o′-P2O5 (Pnma): theory against experiment

Density
- expt.: 2.89 g/cm³ (O′ (orthorhombic))
- calculated, r2SCAN+rVV10: 2.77 g/cm³

Volume
- expt.: 11.69 Å³/atom (diffraction)
- calculated, r2SCAN+rVV10: 12.16 Å³/atom